Simulation summary

Calculations on rhombohedral InAlAsSb (R3m) (keeping the InGaAsSb lattice) with MACE-MPA-0 (machine-learned potential) (remark: without LO-TO splitting) yield a highest phonon wavenumber at q = 0 (without LO–TO splitting) of 327 1/cm.

Calculations on trigonal AlNb4VN6 (P3m1) with MACE-MPA-0 (machine-learned potential) (remark: without LO-TO splitting) yield a highest phonon wavenumber at q = 0 (without LO–TO splitting) of 682 1/cm.

With PET-OMat-S (machine-learned potential), we obtain for trigonal Hg2STe (P3m1) (+0.5% (0001) biaxial strain) (remark: without LO-TO splitting) a highest phonon wavenumber at q = 0 (without LO–TO splitting) of 218 1/cm.

Calculations on trigonal Cd2SeTe (P3m1) (+1.5% (0001) biaxial strain) with SevenNet-l3i5 (machine-learned potential) (remark: without LO-TO splitting) yield a highest phonon wavenumber at q = 0 (without LO–TO splitting) of 161 1/cm.

With MACE-MPA-0 (machine-learned potential), we obtain for Be5ZnO6 (Cm) (remark: without LO-TO splitting) a highest phonon wavenumber at q = 0 (without LO–TO splitting) of 893 1/cm.

Calculations on GeSc2Te4 (I-4m2) with MACE-MPA-0 (machine-learned potential) (remark: without LO-TO splitting) yield a highest phonon wavenumber at q = 0 (without LO–TO splitting) of 186 1/cm.

With AM05, we obtain for CsCl-type MgTl (remark: without LO-TO splitting) a highest phonon wavenumber at q = 0 (without LO–TO splitting) of 153 1/cm.

Calculations on Yb2Ti2O7 (Fd-3m) with PBEsol (remark: without LO-TO splitting) yield a highest phonon wavenumber at q = 0 (without LO–TO splitting) of 791 1/cm.

Calculations on trigonal HfZrCN (P3m1) with PBE (remark: without LO-TO splitting) yield a highest phonon wavenumber at q = 0 (without LO–TO splitting) of 682 1/cm.

With PET-OMAD-S+D3(BJ) (machine-learned potential), we obtain for orthorhombic GaIn2AsSb2 (Imm2) (remark: without LO-TO splitting) a highest phonon wavenumber at q = 0 (without LO–TO splitting) of 230 1/cm.

With CHGNet 0.3.0 (machine-learned potential), we obtain for Ti3GeS4O (P-6m2) (remark: without LO-TO splitting) a highest phonon wavenumber at q = 0 (without LO–TO splitting) of 915 1/cm.

Calculations on cubic gallium arsenide (GaAs) (Fm-3m) (keeping the InAs lattice) with PBEsol+D3 (remark: without LO-TO splitting) yield a highest phonon wavenumber at q = 0 (without LO–TO splitting) of 44 1/cm. In the lab, unstrained GaAs (F-43m) shows a highest zone-centre phonon of 268.2 cm⁻¹ (far-infrared ellipsometry).

With MACE-MPA-0 (machine-learned potential), we obtain for inverse Heusler Mn2CoAl (F-43m) (+2.4% biaxial strain in the (001) plane) (remark: without LO-TO splitting) a highest phonon wavenumber at q = 0 (without LO–TO splitting) of 268 1/cm.

With PBEsol, we obtain for cubic rubidium hexachlorostannate (Rb2SnCl6) (Fm-3m) (1 GPa) (remark: without LO-TO splitting) a highest phonon wavenumber at q = 0 (without LO–TO splitting) of 308 1/cm. Experimentally, Rb2SnCl6 (Fm-3m) has a highest zone-centre phonon of 318 cm⁻¹ (at room temperature, by Raman spectroscopy, on small crystals).

Calculations on tetragonal Hf2Au (I4/mmm) with optB88-vdW (remark: without LO-TO splitting) yield a highest phonon wavenumber at q = 0 (without LO–TO splitting) of 160 1/cm.

Calculations on hexagonal rubidium bromide (RbBr) (P6_3/mmc) with PBE (remark: without LO-TO splitting) yield a highest phonon wavenumber at q = 0 (without LO–TO splitting) of 86 1/cm. When RbBr (Fm-3m) is measured, the highest zone-centre phonon is 88 cm⁻¹ (film, far-infrared transmission).

Calculations on orthorhombic lead scandium tantalate (Pb2ScTaO6) (Amm2) with r2SCAN (remark: without LO-TO splitting) yield a highest phonon wavenumber at q = 0 (without LO–TO splitting) of 750 1/cm. As measured, Pb2ScTaO6 (Fm-3m) has a highest zone-centre phonon of 830 cm⁻¹ (Raman scattering).

With PBEsol, we obtain for galena (lead sulfide) (ε_[001] = -0.75%, uniaxial) (remark: without LO-TO splitting) a highest phonon wavenumber at q = 0 (without LO–TO splitting) of 88 1/cm. As measured, unstrained PbS (Fm-3m) has a highest zone-centre phonon of 65.04 cm⁻¹ (300 K, zone-centre TO phonon).

With PBEsol, we obtain for AgAu2 (Immm) (-1.5% biaxial strain in the (001) plane) (remark: without LO-TO splitting) a highest phonon wavenumber at q = 0 (without LO–TO splitting) of 150 1/cm.

With PBEsol, we obtain for rock-salt ZrN (Fm-3m) (remark: without LO-TO splitting) a highest phonon wavenumber at q = 0 (without LO–TO splitting) of 501 1/cm.

With PBE, we obtain for orthorhombic titanium monosilicide (TiSi) (Cmmm) (+2.25% biaxial (001) strain at constant perpendicular cell length) (remark: without LO-TO splitting) a highest phonon wavenumber at q = 0 (without LO–TO splitting) of 329 1/cm.

Calculations on monoclinic HfRuTi2O8 (C2/m) with MACE-MPA-0 (machine-learned potential) (remark: without LO-TO splitting) yield a highest phonon wavenumber at q = 0 (without LO–TO splitting) of 711 1/cm.

Calculations on rhombohedral indium monosulfide (InS) (R3m) (keeping the InSe lattice) with PBE+D4 (remark: without LO-TO splitting) yield a highest phonon wavenumber at q = 0 (without LO–TO splitting) of 259 1/cm. When unstrained InS (Pnnm) is measured, the highest zone-centre phonon is 317.6 cm⁻¹ (single crystal, 300 K, Raman scattering).

Calculations on a sheet of ZrSe2 (+6% uniaxial strain in its plane, at right angles to a shortest lattice vector) with PBEsol (remark: without LO-TO splitting) yield a highest phonon wavenumber at q = 0 (without LO–TO splitting) of 243 1/cm.